Computed values

Experiment gives Cu2InGaTe4 (alloy, I-42d) a band gap of 1.27 eV (film, optical absorption). AM05 predicts that Cu2InGaTe4 [I-42m] has a computed energy band gap of 0.0 eV.

PBEsol gives Pb2Pt2SSe3 [P4mm] a ρ_calc of 10.16 g/cc, a mean nearest-neighbour distance of 2.526 Å, a lattice parameter a of 3.754 Å, a lattice constant c of 12.45 Å and a mean distance between the platinum site and the 6 closest atoms of 2.580 Å.

PBEsol gives In2Al4As3P3 [P3m1] a CBM effective mass of 0.34 m_0.

PBEsol+DMFT gives LiNbIrAl [F-43m] a highest long-lived on-site d-electron moment in the paramagnetic (PM) phase of 0.000 Bohr magnetons and a max. instantaneous d moment of 1.722 Bohr magnetons.

r2SCAN predicts that Hg2Cd6S7Se [P3m1] (on the lattice of Pb2Cd6S7Se) has a mean nearest-neighbour distance of 2.622 Å and a mean distance between the mercury site and the 4 closest atoms of 2.653 Å.

HSE06 predicts that Ag2CdSiTe4 [I-42m] has a computed energy band gap of 1.1 eV.

PET-OMAD-S (machine-learned potential) gives LaOs2Ga2C [P4/mmm] a C44 of 63.99 GPa, a Hill-averaged Poisson ratio of 0.273, a polycrystalline longitudinal sound velocity of 4.887 km s⁻¹, a polycrystalline transverse sound velocity of 2.732 km s⁻¹ and a θD from elastic constants of 360.7 K.

HSE06 gives Co6HfTiNbSi6 [Fmm2] a mean atomic volume of 13 Å³ per atom.

r2SCAN gives Mo5Cr [C2/m] a shortest Cr nearest-neighbour distance of 2.659 Å and a largest Cr–ligand distance in the first coordination shell of 2.670 Å.

r2SCAN predicts that Ta2Mo5 [C2/m] has a bulk modulus K of 254 GPa.

r2SCAN gives Sr2Ni2SiGe5 [Amm2] a density of electronic states g(E) within roughly 0.2 eV on either side of the Fermi level of 0.362 states/eV per atom.

HISS predicts that Ba2MnP2O8 [C2/m] (+1.6% biaxial strain in the (001) plane) has a magnetization M of 0.4 μB per atom.

HSE06 gives Cu3FeS4 [I-42m] a density of electronic states g(E) within roughly 0.2 eV on either side of the Fermi level of 0.259 states/eV per atom, a spin polarization near EF of 97.99 % and a maximum atom-resolved spin moment of 3.525 Bohr magnetons.

MACE-MPA-0 (machine-learned potential) gives Sc2HfPd [P4/mmm] a min. optical phonon freq. at Γ (imag. as negative) of 86.90 1/cm.

rSCAN gives SiGe4C3 [I-42m] (+4.5% biaxial strain in the (100) plane) a computed direct gap Eg,dir of 0.356 eV.

r2SCAN predicts that Mo4Ir2PtAg [Pmm2] (+2.25% biaxial strain in the (001) plane) has a lattice parameter a of 2.815 Å, a b-axis lattice constant of 4.576 Å, a lattice constant c of 9.681 Å, a ρ_calc of 14.27 g/cc, a mean nearest-neighbour distance of 2.772 Å and a shortest Mo nearest-neighbour distance of 2.735 Å.

optB88-vdW gives Hf3Zr3PtSb2 [P-62m] (+1% biaxial strain in the (0001) plane) a density of electronic states g(E) within roughly 0.2 eV on either side of the Fermi level of 0.616 states/eV per atom.

r2SCAN predicts that RuGaC [P21/m] has a mean atomic volume of 13 Å³ per atom.

PBEsol predicts that Zr2MnS4 [Fd-3m] (spins ferromagnetic) has a density of electronic states g(E) within roughly 0.4 eV on either side of the Fermi level of 0.543 states/eV per atom, a spin polarization near EF of -22.76 % and a maximum atom-resolved spin moment of 3.563 Bohr magnetons.

HSE06 predicts that GdSH [P4/nmm] has a magnetization M of 2.3 μB per atom.

PET-OMat-S (machine-learned potential) predicts that Fe2Pd3Ni3 [Pm] has a mean atomic volume of 13 Å³ per atom.

r2SCAN gives Ta4FeIr3 [I4/mmm] a bulk modulus K of 280 GPa.

GAM predicts that C10H12Cl2AuN4O2 [P-1] (remark: doubtful: a missing or small moment may come from starting with too little spin, or none) has a density of electronic states g(E) within roughly 0.4 eV on either side of the Fermi level of 0.089 states/eV per atom.

r2SCAN predicts that Sc2TeS [R-3m] has a density of electronic states g(E) within roughly 0.2 eV on either side of the Fermi level of 0.448 states/eV per atom and an average electron speed at the Fermi level of 2.846 10⁵ m/s.